Simulation summary

At the MS-B86bl level, stillwellite-type lead borophosphate shows an average volume per atom of 12 Å^3/atom. In the lab, it shows a volume of 11.55 Å³/atom (diffraction). At the r2SCAN+D3(BJ) level, C18H18Br2N2O2 (space group P-1) shows an average volume per atom of 10 Å^3/atom. When it is measured, the volume is 10.70 Å³/atom (296 K, diffraction). At the PET-OMat-S (machine-learned potential) level, AgCo2Sn4 (space group R-3m) shows a frequency of the lowest Γ-point optical mode (negative values denote imaginary frequencies) of 65.27 cm⁻¹. At the HSEsol level, BaTi2SnO6 (space group P4/mmm) shows a calculated lowest direct band-gap energy E_dir of 2.540 eV and a median of the energy distribution of optical transitions of 6.471 eV.